Computed values

Compound	Space group	Case	Theory	Remark	Result	lab value
rhombohedral Mo1 S1 Se1	No. 160	-	HISS	-	calculated Eg 1.43 eV	Mo1 S1 Se1 (P3m1): band gap = 1.96 eV (film, 1 layer, 13 K, scanning tunnelling spectroscopy)
hexagonal S4 Ta3	No. 176	-	PET-MAD-S 1.6 (machine-learned potential)	-	ΔEf -1.20 eV per atom	-
Ni2AuIn4	-	(10-11) film, about 7 Å thick (on the ordered crystal's own axes), with Bi for the outermost In	DFT-PBEsol	-	⟨dNN⟩ 2.604 angstrom; thickness between the outermost atoms 6.315 angstrom; shortest interatomic distance between a substituted site and the remainder of the film 2.595 angstrom	-
tetragonal Pd4 Sc5 Zn1	No. 123	-	DFT (r2SCAN)	-	density of states within about 0.2 eV of the Fermi energy 0.645 states/eV per atom	-
tetragonal Ir8 Nb1	No. 139	-	MS0	-	density of states within about 0.4 eV of the Fermi energy 0.893 states/eV per atom	-
NbMoRuC	P-6m2	Ta substituting for Nb, 1 in 8	mBEEF	-	density of states within about 0.4 eV of the Fermi energy 0.589 states/eV per atom	-
trigonal Ag3 Co4 Ir1	No. 156	-	SevenNet-l3i5 (machine-learned potential)	-	elastic stiffness coefficient c44 24.84 GPa; VRH Poisson's ratio 0.386; polycrystalline longitudinal sound velocity 4.298 km/s; transverse elastic wave velocity in the polycrystal 1.851 km/s; Debye temperature (elastic) 257.5 K	-
tetragonal Al1 Ni1 Sc2	No. 123	(110) facet, 9.1 Å film	hybrid DFT (HSE06)	-	density of states within about 0.2 eV of the Fermi energy 0.632 states/eV per atom	-
TaNb2Mo3	P4/mmm	V substituting for Nb, 1 in 8	GAM	-	density of states within about 0.4 eV of the Fermi energy 0.836 states/eV per atom	-
TaB2	P-3m1	Re substituting for Ta, 1 in 18	DFT-PBEsol	-	density of states within about 0.4 eV of the Fermi energy 0.339 states/eV per atom	-
hexagonal K1 Lu1 O2	No. 194	V_Lu⁰ center, 32-atom cell	SCAN+rVV10	-	net spin magnetic moment per cell 2.942 μ_B; largest local spin magnetic moment μ_spin 0.409 μ_B	-
tetragonal Ge1 Mo1 Si1	No. 129	(100) facet, 5.1 Å film	hybrid DFT (HSE06)	doubtful: it includes the strain energy of another functional's geometry	E_surf 2.23 J/m^2	-